Calculated properties

compound, space group, case, theory, remark, result, experimental value
C8O4Te2, Pnnm, (001)-plane biaxial strain: +2%, r²SCAN+D3(BJ), without LO-TO splitting, top zone-centre optical mode 1829 cm-1, -
Ta2Ti2WRu3 intermetallic, P4mm, -, HSE06, -, N(E) within ~0.2 eV of E_F 0.318 states/eV per atom, -
ZrIrAs (zirconium iridium arsenide), P4_2/mmc, -, optB88-vdW, -, N(E) within ~0.4 eV of E_F 0.631 states/eV per atom, -
Ba2FePtN (barium iron platinum nitride), P4/mmm, at 4 gigapascals, GGA-PBEsol, -, calculated bandgap 0.00 eV, -
LiTlO (lithium thallium oxide), P6_3mc, -, rVV10, without LO-TO splitting, top zone-centre optical mode 493 cm-1, -
L12 Ni3Sn, -, +1.2% uniaxial deformation along [001], PET-OMat-S (machine-learned potential), -, average volume per atom 13.0 Å³/atom, unstrained Ni3Sn (Pm-3m): volume = 13.03 Å³/atom (diffraction)
Co3CuAl3 intermetallic, R3m, +3% uniaxial deformation along [0001], HSE06, -, magnetic moment per atom 0.74 Bohr magnetons per atom, -
HfTa2Ir3Zn6 intermetallic, Cmm2, -, HSE06, -, N(E) within ~0.4 eV of E_F 0.326 states/eV per atom, -
Ru2Ir3Ag3 intermetallic, Pmm2, -, PBEsol+DMFT, -, largest long-lived d-shell local moment in the paramagnetic state 0.404 μB; maximum short-time (τ = 0) d-shell moment 1.616 μB; quasiparticle mass enhancement 1.212, -
NiAgIr6 intermetallic, P4/mmm, cell parameters taken from PtAgIr6, r²SCAN-L, -, N(E) within ~0.2 eV of E_F 1.253 states/eV per atom; spin polarization near the Fermi level -25.08 %; maximum spin magnetic moment on a single atom 0.937 μB, -
Ag5Ge, Amm2, on the lattice of Ag5Si, r²SCAN, -, N(E) within ~0.2 eV of E_F 0.292 states/eV per atom, -
Zr3As4 (zirconium arsenide), I-43d, "-2.4% strain along [001], no Poisson relaxation", HSE06, -, N(E) within ~0.4 eV of E_F 0.142 states/eV per atom, -
CoAu4Cu3 intermetallic, Pmmm, -, r²SCAN, -, D_calc 14.72 g/cm3; average nearest-neighbour interatomic distance 2.675 angstrom; unit-cell parameter a 2.810 angstrom; b lattice parameter 4.569 angstrom; length of lattice vector c 9.115 angstrom; avg. NN distance at the Co site (12 neighbors) 2.794 angstrom, -
C11H12FIN4O3, P1, -, HSE06+D3(BJ), -, CBM effective mass 1.76 m₀, -
V2W4C3N3, P3m1, on the lattice of Nb2W4C3N3, GGA-PBEsol, -, bulk modulus B 267 GPa, -
Ca2YSbO6, Fm-3m, -, MACE-MPA-0 (machine-learned potential), -, average volume per atom 14.4 Å³/atom, -